At the DFT (r2SCAN) level, VCrAl [P3m1, #156] shows an energy above hull of 66 meV/atom. At the r2SCAN+rVV10 level, Fm-3m TbTe(100) on 4H SiC(0001)A (remark: this method failed a lab check: work of separation) shows a work of separation of 1.92 J/m². At the r2SCAN+rVV10 with HSE06 band edges level, a PbS(110)/BeSe(110) junction (remark: this method missed its lab check) shows a conduction offset (film less substrate) of -2.44 eV. At the DFT (r2SCAN) level, ZrIr [P2₁/m, #11] shows a quadrupole coupling size (Ir) of 160 MHz and a highest NQR line (Ir) of 81.2 MHz. According to DFT (r2SCAN), ScFe₂C₂ [Fddd, #70] has a mean spins with what they induce (Fe) of 0.27 μB. According to r2SCAN+SOC, MnSc₂ZrS₆ [R3, #146] has an orbital moments (spins along [0.01 1 0], Mn) of 0.004 μB and an orbital moments (spins along [1 0.48 −0.30], Mn) of 0.005 μB. According to r2SCAN with HSE06 band edges, the point defect Al_Sn in Ca₂TiSnSi₂O₁₀ [P1̄, #2] (in the growth regime where the defect forms most readily) has a formation energy with Fermi level in mid gap of 0.71 eV. According to DFT (r2SCAN), iridium-193 Mössbauer spectra of WCoRuIr [Pmmm, #47] has a quadrupole splitting (Ir) of -1.31 mm/s, a field gradient Vzz (Ir) of -7.52 ×10²¹ V/m² and a field gradient's asymmetry (Ir) of 0.90. At the r2SCAN+SOC level, MnCoB₂ [Pmn2₁, #31] shows an orbital moments (spins along b, Mn) of 0.019 μB, an orbital moments (spins along b, Co) of 0.016 μB and an orbital moments (spins along c, Mn) of 0.011 μB. According to r2SCAN+SOC, n-type carriers in Ge₂Sb₂Se₅ [P3̄m1, #164] (remark: The undoped crystal's own electrons and holes change the coefficient by 10 μV/K or more up to 10¹⁹ per cm³ at 600 K and up to 10¹⁹ at 900 K, and the second set's often at heavier doping and lower temperature too. Those values, of which some even have their sign reversed, hang on the gap, and on giving electrons and holes the same relaxation time. r2SCAN usually makes a gap too narrow. HSE06 gives these bands a gap of 0.38 eV) has a Seebeck coefficient at 900 K (doping 1e+21 per cm³) of -116 μV/K. According to r2SCAN+SOC, ZrFeZn₄ [F4̄3m, #216] has an orbital moments (spins along [1 −1 1], Zr) of -0.023 μB, an orbital moments (spins along [1 −1 1], Fe) of 0.056 μB and an orbital moments (spins along [110], Fe) of 0.056 μB. At the HSE06+SOC level, SrNb₂O₄ [Pbcm, #57] shows a undoped conductivity over relaxation time (a, 900 K) of 6.6e-05 ×10¹⁸ per Ω m s, a undoped conductivity over relaxation time (b, 900 K) of 6e-05 ×10¹⁸ per Ω m s and a undoped conductivity over relaxation time (c, 900 K) of 6.7e-05 ×10¹⁸ per Ω m s. According to hybrid DFT (HSE06), interstitial H in Cu2CdSnTe4 [I-42m] has a transition level above valence band (+1/-1) of 0.52 eV and a transition level below conduction band (+1/-1) of 0.19 eV. According to DFT (r2SCAN), osmium-189 Mössbauer spectra of RbFeOsO₆ [P312, #149] has a quadrupole coupling (Os) of -9.07 mm/s, a field gradient Vzz (Os) of -12.7 ×10²¹ V/m² and a field gradient's asymmetry (Os) of 0.01. According to r2SCAN+rVV10, MoN(101̄0)/SrTiO₃(100) (remark: this method failed a lab check: work of separation) has a work of separation of 1.86 J/m². At the HSE06+SOC level, α-zirconium nitride iodide shows a undoped conductivity over relaxation time (a, 900 K) of 4.1e-05 ×10¹⁸ per Ω m s, a undoped conductivity over relaxation time (b, 900 K) of 2.4e-05 ×10¹⁸ per Ω m s and a undoped conductivity over relaxation time (c, 900 K) of 3.1e-06 ×10¹⁸ per Ω m s. At the r2SCAN+rVV10 shifted to the HSE06 gap level, C₁₁H₁₅N₃O₃ [P2₁, #4] shows a Abbe number of 3.3. According to r2SCAN+rVV10, the 197Au Mössbauer spectrum of Sr2Au2Sb [Immm] has a quadrupole splitting (Au) of 4.09 mm/s, a field gradient Vzz (Au) of 37.5 ×10²¹ V/m² and a field gradient's asymmetry (Au) of 0.43. At the G0W0 from PBE level, zirconium nickel tin half-Heusler (structure relaxed at the r²SCAN level) shows a calculated least direct gap of 1.09 eV. Experiment gives it a smallest direct gap of 1.0 eV (half-Heusler, single crystal, optical reflectivity with Kramers-Kronig analysis). At the r2SCAN+SOC level, wurtzite GeSi (remark: The undoped crystal's own electrons and holes change the coefficient by 10 μV/K or more up to 10¹⁸ per cm³ at 600 K and up to 10¹⁹ at 900 K, and the second set's often at heavier doping and lower temperature too. Those values, of which some even have their sign reversed, hang on the gap, and on giving electrons and holes the same relaxation time. r2SCAN usually makes a gap too narrow. HSE06 gives these bands a gap of 0.91 eV) shows a undoped Seebeck coefficient (a, 300 K) of -242 μV/K and a undoped Seebeck coefficient (c, 300 K) of -263 μV/K. At the DFT (r2SCAN) level, Y₃Al₂Si₂ [Immm, #71] shows an energy above hull of 32 meV/atom, a cohesive energy of 4.86 eV/atom, a states at Fermi level of 0.34 per eV per atom and an unenhanced Sommerfeld coefficient of 5.67 mJ/(mol K²). At the r2SCAN+rVV10 level, Hg₂CdTe₂S [Cmc2₁, #36] shows a rms displacement along one axis at 0 K (Hg) of 0.049 Å, a rms displacement along one axis at 0 K (Cd) of 0.049 Å, a rms displacement along one axis at 0 K (Te) of 0.043 Å and a rms displacement along one axis at 0 K (S) of 0.054 Å. According to r2SCAN+SOC, Fe5Pt [P4/mmm] has an orbital moments (spins along c, Pt) of 0.110 μB and an orbital moments (spins along a, Pt) of 0.124 μB. According to DFT (r2SCAN), Ba₂ZrVS₆ [Fm3̄m, #225] has an electrons per atom (filled shells, Ba 5p) of 6.0, a band centre from the Fermi level (filled shells, Ba 5p) of -12.64 eV, an electrons per atom (filled shells, Zr 4d) of 2.8, an electrons per atom (filled shells, V 3d) of 3.6, a band centre from the Fermi level (filled shells, V 3d) of -2.79 eV and an electrons per atom (filled shells, S 3p) of 4.9. At the r2SCAN+SOC level, Ni₂Pd₈Cu [C2/m, #12] shows an orbital moments (spins along [0.16 0 1], Ni) of 0.079 μB and an orbital moments (spins along [0.16 0 1], Cu) of 0.004 μB. At the DFT (r2SCAN) level, BaYAu [P4/nmm, #129] shows a net magnetic moment of 0.00 μB per atom. According to r2SCAN+rVV10 shifted to the HSE06 gap, Na(O2)F2 [P-1] has a refractive index at 589 nm of 3.10. According to r2SCAN+SOC, V₅Se₂S₆ [C2/m, #12] has a magnetic anisotropy constant of 0.10 MJ/m³ and a magnetic anisotropy energy of 0.031 meV per magnetic atom. At the r2SCAN+rVV10 level, a neutral In vacancy in CuPt-ordered In2AsP [R3m] (site 3a at 0 0 0, In-rich) (remark: ends as As on In's site beside a vacancy of As) shows a formation energy of 3.40 eV. At the HSE06+SOC level, n-type carriers in MgO (magnesium oxide) [P6₃/mmc, #194] shows a Seebeck coefficient at 600 K (doping 1e+18 per cm³) of -474 μV/K, a Seebeck coefficient at 600 K (doping 1e+19 per cm³) of -279 μV/K and a Seebeck coefficient at 600 K (doping 1e+20 per cm³) of -109 μV/K. According to DFT (r2SCAN), the interface between a-Al₀.₉B₀.₁O₁.₅ and Si (remark: a learned potential made the glass; this method failed its lab check) has an insulator density of 2.873 g/cm³ and an insulator's optical permittivity of 2.635. At the DFT (r2SCAN) level, FeCoGaAl [Pmmm] shows a spin wave stiffness of 1750 meV Å² and an exchange stiffness of 12 pJ/m.